B2 cobalt aluminide (on the lattice of CoFe) was studied in EAM (force field), where its incompressibility equals 266 GPa. Experimentally, unstrained CoAl (Pm-3m) has a bulk modulus of 162 GPa.